## Ge3Si (space group P3m1)
GGA-PBE results
remark: doubtful: it includes the strain energy of another functional's geometry
enthalpy of formation: 0.05 eV/atom

## In2Au3Sb5 (space group R3m)
r²SCAN results
remark: doubtful: it includes the strain energy of another functional's geometry
enthalpy of formation: 0.04 eV/atom

## ZrWC2 (space group P-6m2)
WC results
remark: doubtful: it includes the strain energy of another functional's geometry
enthalpy of formation: -0.20 eV/atom

## Hf2TiSnS8 (space group P2/m)
PET-OMAD-S+D3(BJ) (machine-learned potential) results
enthalpy of formation: -1.34 eV/atom

## MgYGa (space group P-62m)
DFT-LDA results
enthalpy of formation: -0.55 eV/atom

## LaPdPt4 (space group Cmmm)
PET-OMat-S (machine-learned potential) results
enthalpy of formation: -0.74 eV/atom

## Ti12BCSi4 (space group P-62m)
GGA-PBEsol results
remark: doubtful: it includes the strain energy of another functional's geometry
enthalpy of formation: -0.71 eV/atom

## Al3P2As (space group I-4m2)
PET-OMat-S (machine-learned potential) results
enthalpy of formation: -0.57 eV/atom

## MnBi2Se2Te2 (space group R-3m), freestanding sheet, 1 ML
PBE+D3(BJ) results
enthalpy of formation: -0.26 eV/atom

## Li2IrReO6 (space group R-3)
GGA-PBE results
enthalpy of formation: -1.52 eV/atom

## HfTaTe4 (space group P2/m)
PET-OMat-S (machine-learned potential) results
remark: doubtful: it includes the strain energy of another functional's geometry
enthalpy of formation: -0.56 eV/atom

## Ga3Al2Sb5 (space group R3m)
GGA-PBEsol results
enthalpy of formation: -0.11 eV/atom

## SnBiSbTe4 (space group R3m), sheet, 1 layer
DFT-LDA results
enthalpy of formation: -0.14 eV/atom

## Mn4CoNiCu2Sb4 (space group I-42m)
GGA-PBEsol results
enthalpy of formation: -0.01 eV/atom

## InAlO3 (space group R-3c)
GGA-PBEsol results
enthalpy of formation: -2.33 eV/atom

## SiSeS (space group Ima2)
PET-OMAD-S+D3(BJ) (machine-learned potential) results
enthalpy of formation: -0.55 eV/atom

## AgIr3 (space group Pm-3m)
r²SCAN results
remark: doubtful: it includes the strain energy of another functional's geometry
enthalpy of formation: 0.50 eV/atom

## hexagonal Na3Sb (space group P63/mmc)
PET-OMat-S (machine-learned potential) results
enthalpy of formation: -0.43 eV/atom
experiment: formation enthalpy = -197.5 kJ/mol (298 K)

## TiCrV2O8 (space group C2/m)
GGA-PBE results
enthalpy of formation: -2.41 eV/atom

## Pd3PtGeSi3 (space group Pm)
GGA-PBEsol results
enthalpy of formation: -0.62 eV/atom

## Mg3SSe2 (space group P-3m1)
GGA-PBEsol results
enthalpy of formation: -1.33 eV/atom

## GaAl3As4 (space group Pm)
WC results
remark: doubtful: it includes the strain energy of another functional's geometry
enthalpy of formation: -0.41 eV/atom

## Fe2PBr (space group P4mm), freestanding sheet, 1 ML
PBE+rVV10L results
remark: doubtful: it includes the strain energy of another functional's geometry
enthalpy of formation: 0.00 eV/atom

## tetragonal SrHfO3 (space group I4/mcm)
GGA-PBE results
remark: doubtful
enthalpy of formation: -3.40 eV/atom
experiment: SrHfO3 (monoclinic): formation enthalpy = -1827 kJ/mol

## Ni3Cu2Al5 (space group P4/mmm)
GGA-PBE results
enthalpy of formation: -0.48 eV/atom

## ScVAl2 (space group Pmmm)
r²SCAN results
remark: doubtful: it includes the strain energy of another functional's geometry
enthalpy of formation: -0.31 eV/atom

## La2InScO6 (space group R3)
SevenNet-0 (machine-learned potential) results
enthalpy of formation: -3.05 eV/atom

## m-HfO2
r²SCAN results
remark: doubtful: it includes the strain energy of another functional's geometry
enthalpy of formation: -3.93 eV/atom
experiment: formation enthalpy = -1113 kJ/mol (monoclinic, 298 K)

## Sb2OTe2 (space group C2/m), freestanding sheet, 1 ML
PBE+D3(BJ) results
enthalpy of formation: -0.32 eV/atom

## In2Al3As4Sb (space group R3m)
GGA-PBEsol results
enthalpy of formation: -0.26 eV/atom

## CeTe3 (space group Cmcm), freestanding sheet, 1 ML
SevenNet-l3i5 (machine-learned potential) results
remark: doubtful: it includes the strain energy of another functional's geometry
enthalpy of formation: -0.99 eV/atom

## rock-salt ZrN (space group Fm-3m)
GGA-PBEsol results
remark: doubtful: it includes the strain energy of another functional's geometry
enthalpy of formation: -1.96 eV/atom
experiment: formation enthalpy = -367.8 kJ/mol (powder, combustion calorimetry)